{"formula": "barium vanadium oxide (BaVO2)", "sg": "R-3m, no. 166", "xc": "DFT (r2SCAN)", "remark": "not the ground state", "lowest q = 0 optical phonon frequency ν_opt (minus sign if imaginary) [1/cm]": 119.2}
{"formula": "TiMo3Si2C6", "sg": "P3m1, no. 156", "case": "+0.75% uniaxial strain along [0001]", "xc": "DFT (r2SCAN)", "mean atomic volume [Å³ per atom]": 12.0}
{"formula": "strontium thorium bromide (SrThBr6)", "sg": "R-3, no. 148", "xc": "DFT (r2SCAN)", "computed band gap Eg [eV]": 4.39}
{"formula": "V2Ni5Pd intermetallic", "sg": "I4/mmm, no. 139", "xc": "DFT (PBEsol)", "E_f [eV per atom]": -0.15}
{"formula": "magnesium tungsten sulfide (MgWS4)", "sg": "P2/c, no. 13", "case": "-3% biaxial strain in the (100) plane", "xc": "DFT (PBEsol)", "lowest q = 0 optical phonon frequency ν_opt (minus sign if imaginary) [1/cm]": 17.31}
{"formula": "NaCaMgInBr6", "sg": "R3", "xc": "DFT (PBEsol)", "static dielectric constant κ": 10.5}
{"formula": "Sr2IrRuFe2Si4", "sg": "C222, no. 21", "xc": "hybrid DFT (HSE06)", "total magnetic moment per atom [μB/atom]": 0.36}
{"formula": "barium palladium oxide (BaPdO3)", "sg": "P6322, no. 182", "xc": "DFT (PBEsol)", "remark": "without LO-TO splitting", "maximum zone-center phonon frequency (no LO-TO splitting) [1/cm]": 605}
{"formula": "CuAl3P2S2", "sg": "P-4m2, no. 115", "xc": "DFT (PBEsol)", "remark": "without LO-TO splitting", "maximum zone-center phonon frequency (no LO-TO splitting) [1/cm]": 477}
{"formula": "MgZnSi2P4", "sg": "I-4, no. 82", "case": "on the lattice of CdZnSi2P4", "xc": "hybrid DFT (HSE06)", "computed smallest valence-to-conduction band gap at the same k-point [eV]": 2.101}
{"formula": "Ga3AlN2Sb2", "sg": "Cmm2", "xc": "DFT (PBEsol)", "remark": "without LO-TO splitting", "maximum zone-center phonon frequency (no LO-TO splitting) [1/cm]": 681}
{"formula": "Zn2GaPN4", "sg": "I-4, no. 82", "case": "+1% biaxial strain in the (001) plane", "xc": "PET-MAD-S 1.6 (machine-learned potential)", "remark": "without LO-TO splitting", "maximum zone-center phonon frequency (no LO-TO splitting) [1/cm]": 860}
{"formula": "Al3GaN2P2", "sg": "Cmm2, no. 35", "xc": "DFT (PBEsol)", "longitudinal wave speed cL in a polycrystal [km s⁻¹]": 7.808, "aggregate shear-wave velocity VS [km s⁻¹]": 4.285, "elastic-constant Debye temperature TD [K]": 577.6}
{"formula": "Hf2HgI2Br2", "sg": "C2/m, no. 12", "xc": "HISS", "mean atomic volume [Å³ per atom]": 34.1}
{"formula": "magnesite (MgCO3)", "sg": "R-3c, no. 167", "expt.": "C33 = 153.7 GPa (Brillouin spectroscopy), C44 = 54.8 GPa (magnesite), Poisson's ratio = 0.251 (calcite type, 298 K, Hill average from measured single-crystal stiffnesses, ultrasonic pulse), longitudinal speed of sound = 8.241 km/s (calcite type, 298 K, Hill average from measured single-crystal stiffnesses, ultrasonic pulse), transverse speed of sound = 4.751 km/s (calcite type, 298 K, Hill average from measured single-crystal stiffnesses, ultrasonic pulse), Debye temperature = 746.8 K (single crystal, 298 K, from elastic constants, Hill average from single-crystal elastic constants, ultrasonic pulse)", "xc": "DFT (PBEsol)", "single-crystal elastic constant C33 [GPa]": 149.8, "single-crystal elastic constant C44 [GPa]": 56.05, "ν_VRH": 0.253, "longitudinal wave speed cL in a polycrystal [km s⁻¹]": 8.210, "aggregate shear-wave velocity VS [km s⁻¹]": 4.724, "elastic-constant Debye temperature TD [K]": 743.1}
{"formula": "wurtzite CdSe", "sg": "P63mc, no. 186", "case": "-2% biaxial strain in the (10-10) plane", "expt.": "unstrained CdSe (hexagonal, P63mc): band gap = 1.75 eV", "xc": "DFT (PBEsol)", "computed band gap Eg [eV]": 0.52}